Within r2SCAN+U, ZrTiV2O6 [#146] is found to have a shear modulus of 76 GPa and a Young's modulus of 199 GPa.

calcium zirconium trioxide (CaZrO3) [#167] was studied in r2SCAN+rVV10, where its volume equals 13 Å³/atom. Measurements on CaZrO3 (Pm-3m) find a volume of 12.99 Å³/atom (diffraction).

TlIn3Te3 [#58] was studied in HSE06, where its theoretical least direct gap equals 0.85 eV and its theoretical band gap with spin-orbit coupling equals 0.73 eV.

Within HSE06, Tl4ZnNb2O8 [C2/m] is found to have a volume of 21 Å³/atom.